First-principles data

Na₂NiO₄Zn (space group P2/m, #10) (-1.2% uniaxial strain parallel to [100]) was studied in DFT-r2SCAN, where its density of states within about 0.2 eV of the Fermi level equals 0.280 states/eV per atom, its energy relative to the unstrained cell equals 0.970 meV/atom and its uniaxial stress, positive in tension equals -2.505 GPa.
Within DFT-HSE06, Pb₅S₂Se₂Te (space group R3m, #160) is found to have a formation energy of -0.6 eV/atom.
Within DFT-r2SCAN, MnGa4 (space group Im-3m) (-1% biaxial strain in the (111) plane) is found to have a volume of 17 Å³/atom.
Within DFT-r2SCAN, MoRh₂W (space group I4/mmm, #139) is found to have a computed band gap of 0.0 eV.
Within MACE-MPA-0+D3(BJ) (machine-learned potential), Bi₂OS₂ (space group P4/nmm, #129) (+3% (110) biaxial strain, out-of-plane dimension fixed) is found to have a lowest optical phonon at the zone centre (negative if imaginary) of -35.89 cm⁻¹.
MnO₃Si (space group Pmma, #51) (using the CuSiO₃ cell parameters) was studied in PBEsol+SOC, where its net magnetic moment equals 1.0 μB/atom.
CaO₁₆W₄Zn₃ (space group P2, #3) was studied in CAM-B3LYP, where its computed band gap equals 7.7 eV.
FrGaO₂ (space group I4̄2d, #122) was studied in DFT-HSE06, where its volume equals 19 Å³/atom.
Ca₂SnTe₃ (space group P3̄m1, #164) was studied in optB88-vdW (remark: without LO-TO splitting), where its highest zone-center phonon frequency equals 217 cm-1.
Within DFT-r2SCAN, Fe₅Ga₂Ni (space group I4/mmm, #139) (under biaxial strain of -1% in the (100) plane) (remark: without LO-TO splitting) is found to have a highest zone-center phonon frequency of 319 cm-1.
Within DFT-r2SCAN, zinc-blende BP (space group F4̄3m, #216) (-2% uniaxial strain parallel to [110]) is found to have a computed band gap of 1.2 eV. Experimentally, unstrained BP (F-43m) has a band gap of 2.0 eV (300 K).
Within SevenNet-l3i5 (machine-learned potential), PbSnSeS (space group Pmm2) (+3% biaxial strain in the (100) plane) is found to have a lowest optical phonon at the zone centre (negative if imaginary) of -115.2 cm⁻¹.
SeTe₂ (space group P6₃mc, #186) (under an applied pressure of 6 GPa) was studied in r2SCAN+D3(BJ), where its lowest optical phonon at the zone centre (negative if imaginary) equals 33.40 cm⁻¹.
Within DFT-PBEsol, SSe₂TeZn₄ (space group P4̄m2, #115) is found to have a bulk modulus of 64 GPa.
NbV₂ (space group Fd3̄m, #227) was studied in rMS-RPBEl, where its computed band gap equals 0.0 eV.
MgZn5S3Te3 (space group P3m1) was studied in vdW-DF3-opt1, where its formation energy equals -0.6 eV/atom.
As₃Sc₄Se (space group Pm3̄m, #221) was studied in SevenNet-l3i5 (machine-learned potential), where its volume equals 21 Å³/atom.
Within DFT-HSE06, Al₃InN₅Sc (space group R3m, #160) (-1.2% uniaxial strain parallel to [0001]) is found to have a computed smallest direct gap of 2.846 eV, an energy relative to the unstrained cell of 1.882 meV/atom and a uniaxial stress, positive in tension of -4.116 GPa.
Cd₃MgS₂Se₂ (space group R3m, #160) (under biaxial strain of +2% in the (0001) plane) was studied in DFT-HSE06, where its computed band gap equals 1.1 eV.
Within PET-MAD-S 1.6 (machine-learned potential), CaMg₅Se₆ (space group C2/m, #12) (under an applied pressure of 2 GPa) is found to have a volume of 21 Å³/atom.
Within PET-OMAD-S (machine-learned potential), Sc2PdRh (space group P4/mmm) (remark: without LO-TO splitting) is found to have a highest zone-center phonon frequency of 283 cm-1.
Within DFT-PBEsol, B3 CaSe is found to have a volume of 34 Å³/atom.
Au₂CaSe₂SiTe₂ (space group C2, #5) was studied in DFT-r2SCAN (remark: doubtful: the cell's symmetry or starting geometry may have kept it from a lower structure), where its lattice constant a equals 11.06 Å, its lattice constant b equals 6.807 Å, its lattice constant c equals 7.083 Å, its density equals 6.757 g/cm³ and its β of the conventional cell equals 126.2 °.
BMg₃N₃ (space group P4/mmm, #123) (+2.4% uniaxial strain parallel to [110]) was studied in DFT-PBEsol, where its lowest optical phonon at the zone centre (negative if imaginary) equals 139.1 cm⁻¹, its mean lattice thermal conductivity at 300 K equals 12.14 W/(m K), its lattice thermal conductivity across the c axis at 300 K equals 14.14 W/(m K), its lattice thermal conductivity along the c axis at 300 K equals 8.155 W/(m K) and its mean lattice thermal conductivity at 300 K with a single isotope of each element equals 12.41 W/(m K).
Ag₄AuCu (space group C2/m, #12) was studied in r2SCAN+SOC, where its volume equals 16 Å³/atom.
AgCsK₂O₂ (space group I4/mmm, #139) was studied in DFT-r2SCAN, where its hole mass (harmonic mean over directions) equals 2.407 m_e.
Within DFT-PBEsol, MgPb₃Sn₂Te₆ (space group C2/m, #12) (remark: without LO-TO splitting) is found to have a highest zone-center phonon frequency of 172 cm-1.
BeZnS2 (space group P-4m2) was studied in optB88-vdW (remark: doubtful), where its mean electron effective mass equals 0.44 m_e.
La₃S₃Se₂TeTl₃ (space group Cm, #8) was studied in PET-OMat-S (machine-learned potential), where its formation energy equals -1.4 eV/atom.
Within r2SCAN+rVV10, BrCaSeTl (space group R3m, #160) is found to have a volume of 31 Å³/atom.
Within r2SCAN+D3(BJ), AsGaInSb (space group R3m, #160) is found to have a formation energy of -0.2 eV/atom.
Within DFT-PBEsol, AuBiK₂ (space group Cmcm, #63) is found to have a highest zone-centre vibration of the computed cell of 154.4 cm⁻¹.